Calculated properties

DFT (r2SCAN) run on NaBa3SbO6 [R-3c] finished: highest phonon frequency = 615 cm-1, mean phonon frequency = 268 cm-1, Debye temperature of the mean phonon frequency = 514 K, widest phonon gap = 27 cm-1, zero point energy = 49.8 meV/atom, isochoric specific heat at 298 K = 0.356 J/(g K)
DFT (r2SCAN) run on phoenicochroite (Pb2CrO5) finished: volume = 16.2 Å³ per atom [expt.: volume 16.27 Å³/atom (293 K, diffraction)]